Simulation summary

Calculations on a neutral Mg vacancy in MgNbGa2 (P4/mmm) (32-atom cell) with r2SCAN meta-GGA yield a mean outward NN displacement Δr around the defect of -0.075 Å and a largest displacement of a host atom of 0.108 Å.

With r2SCAN meta-GGA, we obtain for the (311) surface of RhCo3 (Pm-3m) (4.3 Å film) a work function Φ of 4.65 eV.

With WC, we obtain for ZrGe5N8 (I-4, tetragonal) (remark: doubtful: it includes the strain energy of another functional's geometry) an excess enthalpy over a mechanical mixture of I-43d Zr3N4 and I-43d Ge3N4 of 94.56 meV per atom.

Calculations on a Ga substitutional on Mn (Ga_Mn) (8-fold site) in La3Mn2Sb3O14 (R-3m, rhombohedral) (1 out of 4) with HSE06 hybrid DFT yield a calculated E_gap (HOMO-LUMO) of 0.499 eV, a net spin magnetic moment per cell of 16 μ_B and a largest single-site spin moment (m_max) of 4.449 μ_B.

Calculations on a (110)-oriented surface of Y2ScZn (P4mm, tetragonal) (9.7-Å-thick slab) with r²SCAN+SOC yield a calculated band-gap energy of 0.00 eV.

Calculations on a (110)-oriented surface of Ca4Au5In (P4/mmm, tetragonal) (5.0-Å-thick slab) with HSE06 hybrid DFT yield a work function Φ of 2.91 eV.

With DFT (PBEsol), we obtain for the (11-20) surface of Ba2PtCu (R3m) (6.7 Å film) a work function Φ of 2.60 eV.

With HLE17, we obtain for In2Ga2PAs3 (Fmm2, orthorhombic) a calculated largest gap near E_F of 0.266 eV and a calculated E_gap (HOMO-LUMO) of 0.266 eV.

With r²SCAN+D3(BJ), we obtain for Hf2TiSnS4Se4 (C2/m, monoclinic) a mean atomic volume of 23.4 Å³/atom.

With r²SCAN-L, we obtain for a neutral Si vacancy defect (Vac_Si) (site 2 of 5) in Si5C (P-3m1, trigonal) (36-atom host supercell, Si-rich regime) (remark: doubtful: it includes the strain energy of another functional's geometry) an E_f of 2.47 eV.

Calculations on an Al substitutional on Sn (Al_Sn) (next to 3 S and 3 Se) in Pb3Sn3S4Se2 (P-1, triclinic) (1 out of 9) with HSE06 hybrid DFT (remark: doubtful: it includes the strain energy of another functional's geometry) yield a substitution energy of -0.50 eV.

With DFT (PBEsol), we obtain for neutral antisite Rh on the Zr sublattice (Rh_Zr) in ZrRhAs (P31m, trigonal) (27 atoms/cell) a density of states N(E) averaged over approximately E_F ± 0.4 eV of 0.590 states/eV per atom.

With r2SCAN meta-GGA, we obtain for neutral antisite Al on the Ti sublattice (Al_Ti) (site 3 of 5) in Ti5NbAl2C4 (P3m1, trigonal) (48 atoms/cell) a density of states N(E) averaged over approximately E_F ± 0.4 eV of 0.293 states/eV per atom.

With DFT (PBEsol), we obtain for Ni2In3Au5Ag2 (Imm2, orthorhombic) an enthalpy of formation of -0.10 eV per atom.

With HSE06 hybrid DFT, we obtain for a neutral Pd vacancy in PdAu6 (P4/mmm) (28-atom cell) a density of states N(E) averaged over approximately E_F ± 0.4 eV of 0.229 states/eV per atom.

Calculations on a neutral C interstitial defect (C_i) in Ca3Ga4Al2 (C2/m, monoclinic) (27 atoms/cell) with r²SCAN+SOC yield a density of states N(E) averaged over approximately E_F ± 0.4 eV of 0.347 states/eV per atom.

Calculations on a slab cut parallel to the (010) plane of Cr2B (roughly 7 Å in thickness, outermost Cr sites occupied by Mo) with DFT-LDA yield a net magnetization of 0.00 μ_B/atom.

With HSE06 hybrid DFT, we obtain for a neutral Si interstitial in BaSi2 (P4332) (24-atom cell, Si-rich) (remark: doubtful: it includes the strain energy of another functional's geometry) an E_f of 2.51 eV.

With r²SCANh, we obtain for KBa2BiO (C2/m, monoclinic) a calculated band-gap energy of 0.89 eV.

Calculations on O substituting for B (site 1 of 5) in MgB7 (C2/m) (1 in 56) with DFT-LDA (remark: doubtful) yield a calculated largest gap near E_F of 0.445 eV. In the lab, undoped MgB7 (Imma) shows a band gap of 1.9 eV (single crystal, UV-vis spectroscopy).

With HSE06 hybrid DFT, we obtain for a (110)-oriented surface of Ir5Rh (Amm2, orthorhombic) (5.8-Å-thick slab) (remark: doubtful: it includes the strain energy of another functional's geometry) a γ_surf of 2.71 J/m².

Calculations on HfZrTi6N8 (Fmmm, orthorhombic) with r2SCAN meta-GGA yield a ρ_calc of 6.824 g/cm³, an average nearest-neighbor distance ⟨d_NN⟩ of 2.126 Å, an a of 6.132 Å, a unit-cell parameter b of 8.669 Å, a length of lattice vector c of 12.25 Å and an average distance between Hf and its 6 nearest neighbours of 2.177 Å.

With mBEEF, we obtain for K5AuP2 (R-3m, rhombohedral) (remark: doubtful: it includes the strain energy of another functional's geometry) an enthalpy of formation of -0.48 eV per atom.

With r2SCAN meta-GGA, we obtain for a (10-10) film of Ti2Rh3Cu (about 7 Å thick ({211} on the underlying cubic axes), with Au for the outermost Cu) a density of states N(E) averaged over approximately E_F ± 0.2 eV of 0.728 states/eV per atom.